pyrite-type iridium dioxide
functional: r²SCAN
Poisson's ratio (Hill average): 0.293
longitudinal speed of sound in a polycrystal: 6.468 km/s
transverse speed of sound in a polycrystal: 3.500 km/s
elastic Debye temperature: 545.4 K

Sn2SiGeO8 (Immm), +1% biaxial strain in the (001) plane
functional: PBE
mean electron effective mass: 0.19 electron masses

PbSe, sheet
functional: PBEsol
mean distance to the nearest neighbour: 2.794 Å
height between the outermost atoms: 2.843 Å
lattice constant a: 4.327 Å
mean distance from the Pb site to its 3 nearest neighbours: 2.971 Å

indium metaphosphate (Cc), +1.6% biaxial strain in the (001) plane, other dimensions held
functional: PBE
energy relative to the unstrained cell: 2.241 meV/atom
mean in-plane stress, positive in tension: 2.064 GPa

YScN2 (C2/m)
functional: PBE
volume: 13.2 Å³ per atom

Na3LiS4 (P-3m1), +2.4% biaxial strain in the (0001) plane
functional: HSE06@PBE
calculated smallest direct gap: 2.515 eV

cubic strontium hafnate (Pm-3m)
functional: r²SCAN
volume: 13.8 Å³ per atom

BaSnHf2O6 (P4/mmm)
functional: SevenNet-0 (machine-learned potential)
remark: without LO-TO splitting
highest zone-center phonon frequency: 739 cm⁻¹

CuGe2Pb3O6 (P4mm)
functional: PBE
net magnetic moment: 0.01 μB per atom

potassium metagallate (P4/mmm)
functional: rev-vdW-DF2
volume: 14.9 Å³ per atom
experiment: KGaO2 (Pbca): volume = 15.07 Å³/atom (diffraction)

TiVZn6 (P4/mmm), +1.5% uniaxial strain along [110], other dimensions held
functional: PBE
density of states within about 0.2 eV of the Fermi level: 0.680 states/eV per atom
energy relative to the unstrained cell: 1.914 meV/atom
uniaxial stress, positive in tension: 2.734 GPa

RhCo (P-6m2)
functional: PBEsol
volume: 12.3 Å³ per atom

CoNi3GeSi3 (Pm), +6.75% shear strain between [100] and [010]
functional: PBEsol
density of states within about 0.2 eV of the Fermi level: 0.280 states/eV per atom
energy relative to the unstrained cell: 24.43 meV/atom
shear stress: 9.546 GPa

TiSiC2 (P63mc)
functional: PBEsol
density: 3.572 g/cm³
mean distance to the nearest neighbour: 1.931 Å
lattice constant a: 3.174 Å
lattice constant c: 10.65 Å
mean distance from the Ti site to its 4 nearest neighbours: 2.012 Å

rock-salt SrSe (Fm-3m), +1% biaxial strain in the (001) plane
functional: PBEsol
remark: doubtful
mean electron effective mass: 0.38 electron masses

CoAuCu2Sn4 (P3m1)
functional: PET-OMat-S (machine-learned potential)
elastic constant C44: 39.87 GPa
Poisson's ratio (Hill average): 0.350
longitudinal speed of sound in a polycrystal: 3.660 km/s
transverse speed of sound in a polycrystal: 1.759 km/s
elastic Debye temperature: 218.2 K

PdN6H12O4 (C2/m), +2.4% biaxial strain in the (001) plane
functional: r2SCAN+rVV10
energy relative to the unstrained cell: 0.741 meV/atom
mean in-plane stress, positive in tension: 1.026 GPa

ZrMoS4 (P2/m)
functional: LDA
density of states within about 0.2 eV of the Fermi level: 0.700 states/eV per atom
largest spin moment on one atom: 0.000 μB

Ta3VO10 (Pm), +1.2% biaxial strain in the (001) plane
functional: vdW-DF-cx
remark: doubtful
mean electron effective mass: 2.72 electron masses

RuAu4 (R-3m), +0.75% biaxial strain in the (0001) plane
functional: SevenNet-0 (machine-learned potential)
volume: 17.2 Å³ per atom

B2 YZn (Pm-3m)
functional: PET-OMAD-S (machine-learned potential)
bulk modulus: 59 GPa
experiment: bulk modulus = 62 GPa

Zn3PSb (Pmm2)
functional: PBEsol
formation energy: 0.01 eV per atom

Mg2SeTe (R3m)
functional: HSE03
calculated smallest direct gap: 2.409 eV

SrGaSnH (P3m1)
functional: GW (G₀W₀@PBE)
calculated smallest direct gap: 0.789 eV